First-principles data

Formula  Space group  Case  Method  Remark  Result  observed
orthorhombic calcium iridium carbide (Ca2IrC2)  Pnma, No. 62  -  r²SCAN  -  crystal density 5.79 g/cm³; cohesive energy 5.47 eV per atom; D(EF) 0.47 per eV per atom  -
cubic F6GaKRb2  -  -  HSE06  -  calculated Eg 8.45 eV  -
monoclinic CoHMnO4  Pc, No. 7  -  r2SCAN+U  -  shear modulus of elasticity 141 GPa; Young's modulus 341 GPa  -
tetragonal rubidium platinum chloride (Rb2PtCl4)  P4/mmm, No. 123  compare: mixture  RPBE  -  Eg (RPBE) 1.94 eV  -
trigonal cesium thallium lanthanum fluoride (CsTl2LaF6)  P-3m1, No. 164  -  HSE06  -  net magnetization 0.00 μ_B/atom  -
tetragonal yttrium silver arsenide (YAgAs)  P4/nmm, No. 129  ISPIN = 1  r²SCAN  -  ΔHf -1.11 eV per atom  -
rhombohedral scandium chromium fluoride (ScCrF6)  R-3, No. 148  -  r2SCAN+U  -  shear modulus of elasticity 33.1 GPa; Young's modulus 64 GPa  -
triclinic ClH4I3P2  P1, No. 1  -  r2SCAN+D4  -  crystal density 3.23 g/cm³  -
tetragonal niobium nickel telluride (NbNi5Te2)  I4/mmm, No. 139  -  r2SCAN+rVV10  -  net magnetization 0.00 μ_B/atom  -
cubic samarium bismuth nitride (Sm3BiN)  Pm-3m, No. 221  -  PBEsol  -  mean atomic volume 23.4 Å³/atom  -
orthorhombic sodium cadmium selenide (Na2CdSe2)  Ibam, No. 72  -  PBEsol  -  ΔHf -0.85 eV per atom  -
tetragonal cerium platinum silicide (CePtSi2)  P4/nmm, No. 129  -  r²SCAN  -  max. atomic moment 0.79 Bohr magnetons; Js 0.00 T; unsigned degree of spin polarisation at EF 0.0 %; energy change from FM to the most stable non-FM ordering -30 meV per magnetic atom  CePtSi2 (Cmcm): ordered moment = 0.45 μB (for Ce, averaged over a spin-density wave, at 0.3 K, by neutron diffraction, on a polycrystal)
LiTl2LuF6  Fm-3m  -  r²SCAN  -  net magnetization 0.00 μ_B/atom  -
tetragonal potassium sodium chromium fluoride (K2NaCrF6)  P4/mmm, No. 123  -  r2SCAN+U  -  calculated Eg^dir 1.77 eV  -
hexagonal intermetallic YMgNi2Ga2  P6/mmm, No. 191  -  r²SCAN  -  net magnetization 0.00 μ_B/atom  -
zinc-blende BeSe  F-43m, No. 216  -  r2SCAN+rVV10  -  mean atomic volume 17.1 Å³/atom  -
Cs3Cr2F12  R3m  -  r2SCAN+U  the magnetic order is undecided  net magnetization 0.18 μ_B/atom  -
WReP  Pnma  -  r²SCAN  -  crystal density 15.81 g/cm³; formation energy with respect to competing phases 187 meV atom⁻¹; cohesive energy 6.41 eV per atom; D(EF) 0.46 per eV per atom  -
cubic intermetallic LiLaPdPb  F-43m, No. 216  -  PBE  -  ΔHf -0.63 eV per atom  -
cubic intermetallic Li3Pb  Fm-3m, No. 225  -  r²SCAN  -  shear modulus of elasticity 17.3 GPa; Young's modulus 43 GPa  -
tetragonal thallium magnesium nickel fluoride (Tl2MgNiF6)  P4/mmm, No. 123  -  r2SCAN+U  -  ΔHf -2.63 eV per atom  -
HfSiO4  I41/amd  -  r²SCAN  -  high-frequency dielectric constant ε∞ (r2SCAN) 3.70  HfSiO4 (phase not stated): electronic permittivity = 3.8
B7O9F3  C2  -  PBE  -  crystal density 0.88 g/cm³; formation energy with respect to competing phases -5 meV atom⁻¹; cohesive energy 6.43 eV per atom  -
tetragonal GeIrO4  P-42_1m, No. 113  -  r2SCANh  -  calculated Eg 1.33 eV  -